Calculated properties

Q: What does DFT-r2SCAN give for LaRhIn5 (P4/mmm, tetragonal)?
A: The highest phonon frequency ω_max is 182 1/cm, the phonon band centre is 110 1/cm, the equivalent Debye temperature for the first phonon frequency moment is 210 K, the maximum phonon gap is 0 1/cm, the ZPE is 20.4 meV atom⁻¹ and the specific heat cv at 298 K is 0.208 J/g·K.
When LaRhIn5 (P4/mmm) is measured, the Debye temperature is 245 K (calorimetric, specific heat).

Q: What does r2SCAN+rVV10 give for NaGaTe2 (I4/mcm, tetragonal)?
A: The highest phonon frequency ω_max is 240 1/cm, the phonon band centre is 113 1/cm, the equivalent Debye temperature for the first phonon frequency moment is 216 K, the maximum phonon gap is 9 1/cm, the ZPE is 20.9 meV atom⁻¹ and the specific heat cv at 298 K is 0.278 J/g·K.

Q: What does DFT-r2SCAN give for Ca3MoN3 (Cmcm) (remark: may be too low, without LO-TO splitting)?
A: The highest phonon frequency ω_max is 780 1/cm.

Q: What does r2SCAN+rVV10 give for BaLaAuSe3 (Cmcm, orthorhombic)?
A: The highest phonon frequency ω_max is 198 1/cm, the highest Γ-point LO phonon wavenumber is 198 1/cm, the phonon band centre is 105 1/cm, the equivalent Debye temperature for the first phonon frequency moment is 202 K, the maximum phonon gap is 0 1/cm and the ZPE is 19.6 meV atom⁻¹.

Task: estimate the DFT-r2SCAN result for CsZn4As3 (P4/mmm, tetragonal) (remark: may be too low, without LO-TO splitting).
Answer: highest phonon frequency ω_max 235 1/cm

Task: estimate the DFT-r2SCAN result for Y2Ag2Se3S (Cm, monoclinic).
Answer: highest phonon frequency ω_max 300 1/cm, highest Γ-point LO phonon wavenumber 300 1/cm, phonon band centre 130 1/cm, equivalent Debye temperature for the first phonon frequency moment 250 K, maximum phonon gap 0 1/cm and ZPE 24.2 meV atom⁻¹

Q: What does DFT-r2SCAN give for TaPd2 (Immm, orthorhombic)?
A: The highest phonon frequency ω_max is 219 1/cm, the phonon band centre is 139 1/cm, the equivalent Debye temperature for the first phonon frequency moment is 267 K, the maximum phonon gap is 0 1/cm, the ZPE is 25.9 meV atom⁻¹ and the specific heat cv at 298 K is 0.182 J/g·K.

Task: estimate the r2SCAN+rVV10 result for AgIn4AlSe8 (P-42m, tetragonal).
Answer: highest phonon frequency ω_max 371 1/cm, highest Γ-point LO phonon wavenumber 370 1/cm, phonon band centre 144 1/cm, equivalent Debye temperature for the first phonon frequency moment 277 K, maximum phonon gap 64 1/cm and ZPE 26.9 meV atom⁻¹

Task: estimate the DFT-r2SCAN result for ordered Cd0.125Zn0.875Se (F-43m, cubic).
Answer: highest phonon frequency ω_max 243 1/cm, highest Γ-point LO phonon wavenumber 243 1/cm, phonon band centre 149 1/cm, equivalent Debye temperature for the first phonon frequency moment 286 K, maximum phonon gap 0 1/cm and ZPE 27.7 meV atom⁻¹

Q: What does DFT-r2SCAN give for BaIn2Si3O10 (P21/m, monoclinic)?
A: The highest phonon frequency ω_max is 1099 1/cm, the highest Γ-point LO phonon wavenumber is 1099 1/cm, the phonon band centre is 446 1/cm, the equivalent Debye temperature for the first phonon frequency moment is 856 K, the maximum phonon gap is 88 1/cm and the ZPE is 83.0 meV atom⁻¹.

Q: What does DFT-r2SCAN give for Ca3UO6 (tricalcium uranate) (P21/c, monoclinic)?
A: The highest phonon frequency ω_max is 727 1/cm, the phonon band centre is 302 1/cm, the equivalent Debye temperature for the first phonon frequency moment is 580 K, the maximum phonon gap is 23 1/cm, the ZPE is 56.2 meV atom⁻¹ and the specific heat cv at 298 K is 0.450 J/g·K.

Task: estimate the DFT-r2SCAN result for CsV3O6(SeO3)2 (P63, hexagonal).
Answer: highest phonon frequency ω_max 978 1/cm, highest Γ-point LO phonon wavenumber 974 1/cm, phonon band centre 392 1/cm, equivalent Debye temperature for the first phonon frequency moment 752 K, maximum phonon gap 123 1/cm and ZPE 73.0 meV atom⁻¹

Q: What does r2SCAN+rVV10 give for Ba3TeSe2 (P-3m1)?
A: The highest phonon frequency ω_max is 165 1/cm, the highest Γ-point LO phonon wavenumber is 165 1/cm, the phonon band centre is 92 1/cm, the equivalent Debye temperature for the first phonon frequency moment is 177 K, the maximum phonon gap is 0 1/cm and the ZPE is 17.2 meV atom⁻¹.

Q: What does r2SCAN+U give for InCrAsO6 (P42nm, tetragonal) (remark: has imaginary modes; may be too low, without LO-TO splitting)?
A: The highest phonon frequency ω_max is 829 1/cm.

Q: What does DFT-r2SCAN give for Er3GaS6 (Cmc21, orthorhombic)?
A: The highest phonon frequency ω_max is 387 1/cm, the highest Γ-point LO phonon wavenumber is 387 1/cm, the phonon band centre is 198 1/cm, the equivalent Debye temperature for the first phonon frequency moment is 380 K, the maximum phonon gap is 9 1/cm and the ZPE is 36.9 meV atom⁻¹.

Q: What does r2SCAN+U+rVV10 give for W2NCl8 (P-1)?
A: The highest phonon frequency ω_max is 707 1/cm, the highest Γ-point LO phonon wavenumber is 707 1/cm, the phonon band centre is 211 1/cm, the equivalent Debye temperature for the first phonon frequency moment is 405 K, the maximum phonon gap is 280 1/cm and the ZPE is 39.3 meV atom⁻¹.

Task: estimate the DFT-r2SCAN result for NbAs (P-6m2).
Answer: highest phonon frequency ω_max 286 1/cm, phonon band centre 205 1/cm, equivalent Debye temperature for the first phonon frequency moment 393 K, maximum phonon gap 0 1/cm, ZPE 38.1 meV atom⁻¹ and specific heat cv at 298 K 0.273 J/g·K
As measured, NbAs (Weyl semimetal phase, I41md) has a Debye temperature of 450 K (single crystal, calorimetric, thermal relaxation calorimetry).

Task: estimate the r2SCAN+rVV10 result for Bi6TeO12 (R-3, rhombohedral).
Answer: highest phonon frequency ω_max 710 1/cm, phonon band centre 277 1/cm, equivalent Debye temperature for the first phonon frequency moment 532 K, maximum phonon gap 25 1/cm, ZPE 51.6 meV atom⁻¹ and specific heat cv at 298 K 0.251 J/g·K

Task: estimate the DFT-r2SCAN result for MgCd2O3 (Cc, monoclinic).
Answer: highest phonon frequency ω_max 586 1/cm, highest Γ-point LO phonon wavenumber 586 1/cm, phonon band centre 305 1/cm, equivalent Debye temperature for the first phonon frequency moment 585 K, maximum phonon gap 38 1/cm and ZPE 56.8 meV atom⁻¹

Task: estimate the DFT-r2SCAN result for layered antiperovskite Li7O2Br3.
Answer: highest phonon frequency ω_max 615 1/cm, highest Γ-point LO phonon wavenumber 615 1/cm, phonon band centre 275 1/cm, equivalent Debye temperature for the first phonon frequency moment 528 K, maximum phonon gap 10 1/cm and ZPE 51.2 meV atom⁻¹

Q: What does DFT-r2SCAN give for LiCaAlF6 (P-31c)?
A: The highest phonon frequency ω_max is 716 1/cm, the highest Γ-point LO phonon wavenumber is 716 1/cm, the phonon band centre is 329 1/cm, the equivalent Debye temperature for the first phonon frequency moment is 632 K, the maximum phonon gap is 54 1/cm and the ZPE is 61.2 meV atom⁻¹.

Task: estimate the DFT-r2SCAN result for EuTl2 (P63/mmc, hexagonal) (remark: may be too low, without LO-TO splitting).
Answer: highest phonon frequency ω_max 115 1/cm

Q: What does DFT-r2SCAN give for TlNbB2O6 (Pna21, orthorhombic)?
A: The highest phonon frequency ω_max is 1510 1/cm, the highest Γ-point LO phonon wavenumber is 1510 1/cm, the phonon band centre is 503 1/cm, the equivalent Debye temperature for the first phonon frequency moment is 965 K, the maximum phonon gap is 121 1/cm and the ZPE is 93.5 meV atom⁻¹.

Q: What does DFT-r2SCAN give for orthorhombic YF3 (Pnma)?
A: The highest phonon frequency ω_max is 526 1/cm, the highest Γ-point LO phonon wavenumber is 526 1/cm, the phonon band centre is 274 1/cm, the equivalent Debye temperature for the first phonon frequency moment is 526 K, the maximum phonon gap is 0 1/cm and the ZPE is 51.0 meV atom⁻¹.

Task: estimate the r2SCAN+rVV10 result for vacancy-ordered double perovskite Rb2PdBr6 (Fm-3m).
Answer: highest phonon frequency ω_max 262 1/cm, highest Γ-point LO phonon wavenumber 262 1/cm, phonon band centre 105 1/cm, equivalent Debye temperature for the first phonon frequency moment 202 K, maximum phonon gap 50 1/cm and ZPE 19.5 meV atom⁻¹

Task: estimate the DFT-r2SCAN result for GdB3O6 (C2/c).
Answer: highest phonon frequency ω_max 1563 1/cm, highest Γ-point LO phonon wavenumber 1563 1/cm, phonon band centre 604 1/cm, equivalent Debye temperature for the first phonon frequency moment 1159 K, maximum phonon gap 29 1/cm and ZPE 112.4 meV atom⁻¹

Task: estimate the DFT-r2SCAN result for MgTi3N (Pm-3m).
Answer: highest phonon frequency ω_max 602 1/cm, phonon band centre 292 1/cm, equivalent Debye temperature for the first phonon frequency moment 559 K, maximum phonon gap 167 1/cm, ZPE 54.2 meV atom⁻¹ and specific heat cv at 298 K 0.572 J/g·K

Task: estimate the r2SCAN+rVV10 result for Cu2HgSnTe3S (Cm, monoclinic) (remark: may be too low, without LO-TO splitting).
Answer: highest phonon frequency ω_max 302 1/cm

Q: What does DFT-r2SCAN give for La2HfO5 (C2/c, monoclinic)?
A: The highest phonon frequency ω_max is 728 1/cm, the phonon band centre is 292 1/cm, the equivalent Debye temperature for the first phonon frequency moment is 559 K, the maximum phonon gap is 28 1/cm, the ZPE is 54.2 meV atom⁻¹ and the specific heat cv at 298 K is 0.307 J/g·K.

Task: estimate the DFT-r2SCAN result for AgMgAsO4 (I-4).
Answer: highest phonon frequency ω_max 892 1/cm, highest Γ-point LO phonon wavenumber 892 1/cm, phonon band centre 367 1/cm, equivalent Debye temperature for the first phonon frequency moment 703 K, maximum phonon gap 265 1/cm and ZPE 68.2 meV atom⁻¹

Q: What does DFT-r2SCAN give for K2C2O4·H2O (C2/c, monoclinic)?
A: The highest phonon frequency ω_max is 3408 1/cm, the highest Γ-point LO phonon wavenumber is 3408 1/cm, the phonon band centre is 708 1/cm, the equivalent Debye temperature for the first phonon frequency moment is 1359 K, the maximum phonon gap is 1638 1/cm and the ZPE is 131.7 meV atom⁻¹.

Task: estimate the DFT-r2SCAN result for ErAsSe (Pnma) (remark: may be too low, without LO-TO splitting).
Answer: highest phonon frequency ω_max 230 1/cm